First-principles data

Within HSE06 hybrid DFT, Y3In5O12 (space group Ia-3d) is found to have a net moment of 0.0 μB/atom.

Within r2SCAN meta-GGA, BaZr5O11 (barium zirconium oxide) (space group P21/c, #14) is found to have an energy of formation of -3.6 eV/atom.

Within r2SCAN meta-GGA, the (11-1) ScNaGe2O6 pyroxene surface is found to have a surface energy of 1.0 J/m2.

Within HSE06 hybrid DFT, SnSrGeO5 (space group C2/c, #15) is found to have a computed band gap of 4.3 eV.

Within HSE06 hybrid DFT, LuSeO3F (space group P21/m, #11) is found to have a computed band gap of 5.5 eV.

Within r2SCAN meta-GGA, the (001) face of NaLi3Nb8O22 (sodium lithium niobium oxide) (space group P1, #1) is found to have a surface energy of 0.9 J/m2.

Ni9Ge4B2 (space group I-42m) was studied in r2SCAN meta-GGA, where its energy of formation equals -0.3 eV/atom.

Within r2SCAN+rVV10, Sr9Sn3N2 (strontium tin nitride) (space group P-3m1, #164) is found to have an energy of formation of -0.8 eV/atom.

Cu15LiP16N32 (space group I-4, #82) was studied in r2SCANh, where its computed band gap equals 3.0 eV.

CdCu2SiSe2S2 (space group C2, #5) was studied in r2SCAN meta-GGA, where its energy of formation equals -0.6 eV/atom.

The (41-50) face of Lu3Pd4 intermetallic (space group R-3, #148) was studied in r2SCAN+rVV10, where its surface energy equals 1.6 J/m2.

Ta4FeP (tantalum iron phosphide) (space group P4/mcc, #124) was studied in r2SCAN meta-GGA (remark: the magnetic order is undecided), where its net moment equals 0.0 μB/atom.

Zr2Ga2AlC4 (zirconium gallium aluminum carbide) (space group P63/mmc, #194) was studied in r2SCAN meta-GGA, where its energy of formation equals -0.3 eV/atom.

hexagonal Dy2O3 was studied in r2SCAN meta-GGA, where its volume equals 13 Å³/atom. Experimentally, Dy2O3 (Ia-3) has a volume of 15.01 Å³/atom (diffraction).

Within PBEsol+U+V (U and V by linear response), FeMnBiSrO6 (space group R3, #146) (element: Mn) is found to have a largest moment of an atom by PBEsol+U+V of 3.86 μB.

Within r2SCAN+D4, SbSe2 (space group C2/m) is found to have a density of 5.58 g/cm³ and an energy above competing phases of -1 meV/atom.